DFT results

YAlN2 [P3m1, trigonal]
functional: PET-OMat-S (machine-learned potential)
C44: 39.33 GPa
isotropic Poisson ratio (VRH): 0.357
aggregate compressional wave velocity V_P: 6.666 km/s
transverse acoustic velocity v_T in polycrystalline form: 3.147 km/s
Debye temperature (elastic): 432.4 K

SiMoN2F4 [Amm2, orthorhombic]
functional: AM05
remark: doubtful
directionally averaged hole effective mass (harmonic mean): 1.639 m0

rutile VO2 [P42/mnm]
functional: MACE-MPA-0 (machine-learned potential)
volume per atom: 10.3 Å^3/atom
lab value: volume = 9.77 Å³/atom (diffraction)

Ga3AlAs4 [Pmm2]
functional: HSE06@PBE
calculated band gap E_g: 1.57 eV
lab value: Ga0.75Al0.25As (alloy, F-43m): band gap = 1.81 eV (film, 300 K, direct, reflectivity)

HfZrCN [R3m, rhombohedral], biaxially strained by +1.5% in the (0001) plane
functional: GGA-PBEsol
lattice constant a: 3.290 Å
c lattice constant: 15.74 Å
D_calc: 9.988 g cm⁻³
average nearest-neighbor distance: 2.298 Å
shortest Hf–neighbor distance in the first coordination shell: 2.289 Å
d_max from Hf to its first coordination shell: 2.297 Å

Cd2SSe [P3m1, trigonal]
functional: GGA-PBE
remark: doubtful: it includes the strain energy of another functional's geometry
enthalpy of formation: -0.63 eV atom⁻¹

W4S3Se4Te [Cm, monoclinic], +1.6% uniaxial deformation along [010], cell otherwise fixed
functional: r2SCAN+D3(BJ)
directionally averaged hole effective mass (harmonic mean): 0.808 m0
energy difference ΔE with respect to the unstrained lattice: 3.177 meV per atom
uniaxial stress σ (positive in tension): 3.178 GPa

CoPtSi4 [P4/mmm, tetragonal], same cell size and shape as CoNiSi4
functional: GGA-PBE
D(E) averaged from about 0.2 eV below to about 0.2 eV above E_F: 0.180 states/eV per atom

CuTe2Cl, atomically thin sheet
functional: HSE06+D3(BJ)
valence band maximum below the vacuum level: 5.85 eV

HfTiCN [P3m1, trigonal]
functional: GGA-PBE
enthalpy of formation: -1.14 eV atom⁻¹

Mn3SnC [Pm-3m, cubic]
functional: GGA-PBEsol
D(E) averaged from about 0.2 eV below to about 0.2 eV above E_F: 0.750 states/eV per atom
spin polarization around the Fermi energy: -39.43 %
highest spin moment of any atom: 1.047 μ_B
lab value: ordered moment = 2.5 μB (cubic antiperovskite, for Mn, 6 K, neutron powder diffraction)

orthorhombic perovskite YScO3, biaxially strained by +3% in the (001) plane
functional: MACE-MPA-0 (machine-learned potential)
energy difference ΔE with respect to the unstrained lattice: 19.20 meV per atom
mean in-plane stress (negative in compression): 7.822 GPa